Computed values

mBEEF predicts that trigonal ScY$_{6}$GaN$_{8}$ (P3m1, no. 156) has an onset of strong absorption (10 per μm) of 2.782 eV, a reflectance at 589 nm of 21.81 %, a refractive index at 589 nm of 2.724, an extinction coefficient at 589 nm of 0.262, a refractive index at 193 nm of 2.308 and an extinction coefficient at 193 nm of 1.303.
r2SCAN+D3(BJ) gives triclinic C$_{10}$H$_{14}$O$_{4}$Pt (P-1, no. 2) (under an applied pressure of 4 GPa) a mean electron mass of 2.27 m_e.
HSE06+D3 gives monoclinic C$_{5}$H$_{6}$N$_{4}$S (P2$_{1}$, no. 4) a mean distance from the S site to its first shell of neighbours of 1.685 Å.
rev-vdW-DF2 predicts that trigonal HfMo$_{3}$Se$_{2}$Te$_{6}$ (P3m1, no. 156) (-2.4% axial strain in the [0001] direction) has a volume of 24.8 Å³/atom.
HSE06 predicts that monoclinic BaVAs$_{2}$O$_{8}$ (C2/m, no. 12) has a net moment of 0.08 μB/atom.
HSEsol predicts that Ga2Bi2Se5 (P-3m1) has a density of states within about 0.2 eV of the Fermi level of 0.110 states/eV per atom.
SCAN predicts that orthorhombic HfTi$_{7}$N$_{8}$O$_{4}$ (Imm2, no. 44) (remark: doubtful: it includes the strain energy of another functional's geometry) has an energy of formation of -2.27 eV/atom.
WC gives PtCu5Al4 (P3m1) (remark: doubtful) a density of states within about 0.2 eV of the Fermi level of 0.296 states/eV per atom.
GAM predicts that monoclinic Mg$_{2}$CuF$_{8}$ (C2/m, no. 12) has a net moment of 0.09 μB/atom.
r2SCAN+D3(BJ) predicts that triclinic C$_{6}$H$_{6}$N$_{2}$O$_{2}$Te (P-1, no. 2) (under an applied pressure of 2 GPa) has a lowest optical phonon at the zone centre (negative if imaginary) of 41.37 cm⁻¹.
PBEsol gives cubic CoCuBi (F-43m, no. 216) a lowest optical phonon at the zone centre (negative if imaginary) of 137.2 cm⁻¹.
optB88-vdW+SOC gives tetragonal NiPd$_{2}$Fe (P4/mmm, no. 123) a net moment of 1.11 μB/atom.
rVV10 gives UBiTe (P4/nmm) (+1% biaxial strain in the (001) plane) a net moment of 0.92 μB/atom. Measurements on unstrained UBiTe (P4/nmm) find a saturation moment per atom of 0.7333 μB (single crystal, along c, 2 K, VSM magnetisation against field).
TM predicts that trigonal Au$_{2}$Cu$_{7}$Sn$_{3}$ (P3m1, no. 156) (with the lattice vectors of Ni$_{2}$Cu$_{7}$Sn$_{3}$) has a theoretical band gap of 0.00 eV.
N12-SX gives trigonal CaSnCl$_{6}$ (P312, no. 149) a theoretical smallest direct gap of 3.955 eV.
r²SCAN gives orthorhombic SnSi$_{4}$C (Imm2, no. 44) a lattice constant a of 3.667 Å, a lattice constant b of 3.778 Å, a lattice constant c of 16.04 Å, a density of 3.633 g/cm³, a mean distance to the nearest neighbour of 2.220 Å and a shortest distance from Si to its first shell of neighbours of 2.060 Å.
r²SCAN predicts that LuNiGa5 (P4/mmm) has a lattice constant a of 4.187 Å, a lattice constant c of 6.618 Å, a density of 8.334 g/cm³, a mean distance to the nearest neighbour of 2.588 Å, a shortest distance from Ni to its first shell of neighbours of 2.462 Å and a longest distance from Ni to its first shell of neighbours of 2.462 Å.
r2SCAN+rVV10 gives TaNbW6 (Cmmm) (remark: doubtful) a density of states within about 0.2 eV of the Fermi level of 0.298 states/eV per atom.
LDA predicts that tetragonal Ba$_{2}$MgMoO$_{6}$ (P4/mmm, no. 123) (P4/mmm configuration, 67% heteroatomic pairs) (remark: doubtful: it includes the strain energy of another functional's geometry) has an energy relative to the Fm-3m order of 83.56 meV/atom.
PET-OMAD-S (machine-learned potential) gives theta-Al2Cu (I4/mcm) (-1.5% uniaxial strain along [100]) a volume of 14.4 Å³/atom. When unstrained Al2Cu (I4/mcm) is measured, the volume is 14.96 Å³/atom (diffraction).
PBEsol+DMFT predicts that Zn7CuO8 (P4/mmm) (+2% biaxial strain in the (110) plane) has a largest lasting moment of a d shell in the paramagnet of 0.929 μB and a largest instantaneous moment of a d shell of 0.966 μB.
PBEsol predicts that orthorhombic V$_{2}$MoO$_{8}$ (Cmm2, no. 35) has an onset of strong absorption (10 per μm) of 2.329 eV, an extinction coefficient at 589 nm of 0.248 and a refractive index at 193 nm of 1.808.
PBEsol gives HfAgSi2 (P4/nmm) (on the lattice of HfCuSi2) a density of states within about 0.2 eV of the Fermi level of 0.339 states/eV per atom, a shear modulus (Hill average) of 100.3 GPa, a Young's modulus (Hill average) of 257.6 GPa, an elastic constant C11 of 310.2 GPa, an elastic constant C12 of 195.5 GPa and an elastic constant C13 of 133.1 GPa.
WC gives tetragonal TiNiZn$_{5}$ (P4/mmm, no. 123) (+2.4% biaxial strain in (001), no Poisson relaxation) a density of states within about 0.2 eV of the Fermi level of 0.474 states/eV per atom.
r²SCAN gives Mg2CdSnSe4 (Fmmm) a density of states within about 0.4 eV of the Fermi level of 0.073 states/eV per atom and an energy relative to the Pmm2 order of 0.270 meV/atom.
TM gives triclinic MgSb$_{4}$O$_{8}$ (P-1, no. 2) a theoretical smallest direct gap of 2.037 eV.
HSE06 gives rhombohedral In$_{6}$AlSb$_{7}$ (R3m, no. 160) (+0.75% axial strain in the [1-100] direction) a theoretical band gap of 0.45 eV.
BLYP gives MgNi5Sn (P4/mmm) an energy of formation of -0.08 eV/atom.
r²SCAN gives In3S4 (Cmmm) (-3% uniaxial strain along [010]) a lattice constant a of 7.867 Å, a lattice constant b of 10.34 Å, a lattice constant c of 3.863 Å, a density of 4.995 g/cm³, a mean distance to the nearest neighbour of 2.596 Å and a shortest distance from S to its first shell of neighbours of 2.590 Å.
r²SCAN gives orthorhombic Hf$_{3}$SiO (Cmcm, no. 63) (under an applied pressure of 1.5 GPa) a density of states within about 0.2 eV of the Fermi level of 0.260 states/eV per atom.
r2SCAN+D3(BJ) predicts that triclinic C$_{4}$H$_{5}$BrN$_{2}$O (P-1, no. 2) (under an applied pressure of 2 GPa) (remark: doubtful) has a mean electron mass of 2.54 m_e.
optB88-vdW gives trigonal Ag$_{2}$CeN$_{2}$ (P-3m1, no. 164) (+2.4% biaxial strain in (0001), no Poisson relaxation) a density of states within about 0.2 eV of the Fermi level of 0.170 states/eV per atom.